formula; space group; method; calculated smallest direct gap [eV]; expt.
wurtzite GaP; P6_3mc, hexagonal; PBEsol; 1.288; GaP (wurtzite, P63mc): band gap 2.13 eV (nanostructure, 4 K)